With DFT-HSE06, we obtain for rhombohedral Al$_{3}$Ba$_{3}$As$_{5}$ in R$\bar{3}$c a calculated E$_{g}$ (direct) of 1.99 eV and a calculated band-gap energy (incl. SOC) of 1.94 eV.

With DFT-r2SCAN, we obtain for Na2SrGeS4 in Fmm2 a calculated density of 3.04 g/cc and an energy of cohesion of 3.81 eV atom⁻¹. In the lab, Na2SrGeS4 (trigonal, R3c) shows a density of 2.998 g/cm³ (calculated from X-ray cell).

Calculations on orthorhombic Ir$_{3}$Rb$_{2}$Ge$_{2}$As in Cmcm with DFT-r2SCAN yield a calculated density of 8.38 g/cc, a decomposition energy (negative if stable) of 52 meV atom⁻¹, an energy of cohesion of 4.56 eV atom⁻¹ and a DOS at the Fermi level of 0.17 per eV per atom.

With DFT-r2SCAN, we obtain for V6Rh28Cd7Zn18Si in Cm a bulk modulus K of 150 GPa.

Calculations on monoclinic Zn$_{2}$CuMo$_{2}$Ge in C2/m with DFT-r2SCAN yield a magnetic moment of 0.00 μB/atom.

With DFT-HSE06, we obtain for wurtzite cadmium(II) sulfide in P6$_{3}$mc a calculated E$_{g}$ (direct) of 2.23 eV and a calculated band-gap energy (incl. SOC) of 2.21 eV. When it is measured, the band gap is 2.4 eV (295 K) and the band gap is 2.4 eV (bulk).

Calculations on the (0001) surface of Os5Pd2 in R-3m with DFT-r2SCAN (remark: on (0001), next to Pd) yield a H$_{2}$ dissociation barrier relative to the adsorbed molecule at the r2SCAN level of 0.11 eV, a H$_{2}$ dissociation TS energy (r2SCAN) of -0.04 eV and a dissociative chemisorption energy of H$_{2}$ with fragments on neighbouring sites at the r²SCAN level of -0.69 eV.

Calculations on rhombohedral NbIO$_{6}$ in R$\bar{3}$ (ion: H, by: interstitial, directions: 3) with HSE06 (on a learned potential's structures, which DFT didn't relax again where its forces were small, with any size correction from that potential's own relaxations, and in HSE06's lattice) (remark: here with no correction for the supercell's size) yield an E$_{m}$ (H_i, 3D, HSE06) of 1.61 eV.

Calculations on interstitial H in Al2Ge2O7 in C2/c with the study of a defect (r2SCAN, against HSE06's band edges) yield a defect formation energy E$_{f}$ (E$_{F}$ at midgap, most favorable chemical potentials) of 0.52 eV.

With DFT-r2SCAN, we obtain for trigonal Ru$_{2}$Mg$_{7}$O$_{9}$ in P$\bar{3}$1m a calculated density of 5.00 g/cc, a decomposition energy (negative if stable) of 188 meV atom⁻¹ and an energy of cohesion of 5.11 eV atom⁻¹.

With DFT-HSE06, we obtain for orthorhombic Cu$_{8}$SiS$_{6}$ in Pmn2$_{1}$ a calculated band-gap energy of 1.89 eV. In experiments on Cu8SiS6 (phase matching PDF 00-039-1198, Pmn21), the band gap is 1.84 eV (film, photoluminescence).

With DFT-r2SCAN, we obtain for interstitial H in CrMnFeAl3Si3 in C2/m (remark: may include the filling of a band) a binding energy (BE) of one additional H atom of -0.82 eV.

Calculations on orthorhombic Ga$_{7}$Mn$_{5}$Sc in Imm2 with DFT-r2SCAN yield a mean atomic volume of 15.3 A^3/atom.

With DFT-HSE06, we obtain for hexagonal Re$_{2}$MgN$_{4}$ in P6$_{3}$/mmc a calculated band-gap energy of 1.02 eV.

Calculations on tetragonal Pt$_{3}$Ni$_{2}$ (001) in I4/mmm with DFT-r2SCAN yield a vacuum work function of 5.53 eV.

With DFT-PBEsol, we obtain for hexagonal AgTiHf$_{11}$Mg$_{11}$B$_{48}$ in P6/mmm a bulk modulus K of 188 GPa.

With DFT-r2SCAN, we obtain for tetragonal MoZrSe in P4/nmm an E$_{f}$ of -0.82 eV atom⁻¹.

With r2SCAN+rVV10, we obtain for hexagonal TaHf$_{2}$RbN$_{4}$ in P$\bar{6}$m2 a bulk modulus K of 183 GPa.

Calculations on monoclinic Sn$_{17}$Ti$_{5}$Bi$_{2}$O$_{48}$ in C2/m with r2SCANh yield a calculated band-gap energy (incl. SOC) of 1.69 eV, a calculated density of 6.70 g/cc and a decomposition energy (negative if stable) of 46 meV atom⁻¹.

With DFT-HSE06, we obtain for tetragonal KSr$_{2}$Y$_{2}$Ge$_{2}$O$_{12}$As in I4$_{1}$/acd a mean atomic volume of 14.3 A^3/atom.

With r2SCAN+rVV10, we obtain for the (201) surface of KSnCl3 in Pna21 an E$_{surf}$ of 0.21 J/m².

With DFT-r2SCAN, we obtain for rhombohedral Be$_{4}$KP$_{3}$ (10$\bar{1}$4) in R$\bar{3}$m an E$_{surf}$ of 0.39 J/m².

Calculations on Ta3VNi2 in Fmm2 with r2SCAN, from the Fermi surface yield a direction-averaged plasma frequency of 2.90 eV.

With DFT-r2SCAN, we obtain for triclinic AlPt$_{6}$Sr$_{4}$LiF$_{36}$ in P1 a bulk modulus K of 21 GPa.

With the RPA on two polymorphs (on r2SCAN's orbitals), we obtain for TlVO3 in P21/m a random-phase approximation (RPA) energy referenced to the alternative crystal structure of 14 meV atom⁻¹.

With DFT-r2SCAN, we obtain for cubic Lu$_{2}$CaO$_{4}$ in Fd$\bar{3}$m an elastic shear modulus of 52 GPa and a modulus of elasticity of 137 GPa.

With DFT-r2SCAN, we obtain for orthorhombic SnNiTb (101) in Pnma (remark: on (101), nearest to Ni) a dissociative chemisorption energy of CH$_{4}$ with fragments on neighbouring sites at the r²SCAN level of -1.09 eV.

Calculations on orthorhombic magnesium selenide (MgSe) in Cmcm with DFT-HSE06 yield a calculated band-gap energy of 2.66 eV. Experimentally, MgSe (zinc blende, F-43m) has a band gap of 4.05 eV (300 K).

With r2SCAN+rVV10, we obtain for rhombohedral Sc$_{4}$Ba$_{3}$O$_{9}$ in R$\bar{3}$m a bulk modulus K of 135 GPa.

With DFT-r2SCAN, we obtain for monoclinic palladium(IV) oxide (PdO$_{2}$) in C2/m a calculated density of 6.72 g/cc, a decomposition energy (negative if stable) of 15 meV atom⁻¹ and an energy of cohesion of 3.69 eV atom⁻¹. As measured, PdO2 (rutile, P42/mnm) has a density of 7.44 g/cm³ (powder, pycnometric).

With DFT-r2SCAN, we obtain for trigonal Ti$_{9}$GeS$_{16}$ in P$\bar{3}$m1 a calculated density of 3.38 g/cc, a decomposition energy (negative if stable) of 26 meV atom⁻¹, an energy of cohesion of 5.06 eV atom⁻¹ and a DOS at the Fermi level of 0.49 per eV per atom.

With r2SCAN+U, we obtain for monoclinic V$_{9}$TiO$_{25}$ in P2$_{1}$/m an E$_{f}$ of -2.29 eV atom⁻¹.